r²SCAN run on Ru2NbO6 (P42/mnm) finished: mean atomic volume = 11.0 Å^3/atom
r2SCAN+U run on Mg1 Mn4 O8 (P-1) finished: mean atomic volume = 11.1 Å^3/atom
r2SCAN+U run on Co1 Mn3 Na2 O8 (C2/m) finished: mean atomic volume = 11.4 Å^3/atom
r2SCAN+U run on Cl1 Co4 O9 P2 (P-1) finished: mean atomic volume = 12.2 Å^3/atom
r²SCAN run on H8 Ir3 (Pm-3m) finished: mean atomic volume = 7.0 Å^3/atom
r²SCAN run on Ce2 F4 Se1 (R-3m) finished: mean atomic volume = 16.4 Å^3/atom
r²SCAN run on Cs2Hg2I5Br (C2) finished: mean atomic volume = 47.1 Å^3/atom
r2SCAN+D4 run on F2 Hg9 O8 (P-1) finished: mean atomic volume = 16.8 Å^3/atom
GGA-PBE run on Cr1 Fe2 Si1 (Fm-3m) finished: mean atomic volume = 10.9 Å^3/atom
r²SCAN run on Hf3 Ni4 Sb4 (P-43m) finished: mean atomic volume = 19.9 Å^3/atom
r²SCAN run on Na4 P2 S6 (C2/m) finished: mean atomic volume = 22.7 Å^3/atom
r²SCAN run on La2MnGe4 (Amm2) finished: mean atomic volume = 22.9 Å^3/atom
r2SCAN+rVV10 run on Ag1 Bi1 Sr1 (P63/mmc) finished: mean atomic volume = 29.5 Å^3/atom; vs measured: volume 29.10 Å³/atom (diffraction)
r2SCAN+rVV10 run on Cl2 Mo1 O1 (C2/m) finished: mean atomic volume = 18.9 Å^3/atom
r²SCAN run on CaCu5-type GdCo5 finished: mean atomic volume = 13.9 Å^3/atom; vs measured: volume 14.12 Å³/atom (diffraction)
r²SCAN run on Ca1 Si1 Zr1 (P4/nmm) finished: mean atomic volume = 24.5 Å^3/atom
r²SCAN run on C6 La1 Y2 (C2/m) finished: mean atomic volume = 14.9 Å^3/atom
r2SCAN+rVV10 run on K2Bi3 (Fmmm) finished: mean atomic volume = 39.0 Å^3/atom
r2SCAN+rVV10 run on Rb3(OH)3·2H2O (Pm) finished: mean atomic volume = 12.1 Å^3/atom
r²SCAN run on 3R-LaCuO2 finished: mean atomic volume = 18.1 Å^3/atom; vs measured: volume 18.10 Å³/atom (diffraction)
r2SCAN+U run on Mn2 O4 Tc1 (Imm2) finished: mean atomic volume = 11.6 Å^3/atom
r²SCAN run on CaLa2ZrO6 (R3) finished: mean atomic volume = 15.0 Å^3/atom
GGA-PBE run on H3 Ti4 (Pm-3m) finished: mean atomic volume = 10.4 Å^3/atom
GGA-PBE run on Ba1 F6 Zr1 (P63/mmc) finished: mean atomic volume = 24.8 Å^3/atom; vs measured: Ba1 F6 Zr1 (Cmme): volume 15.02 Å³/atom (293 K, diffraction)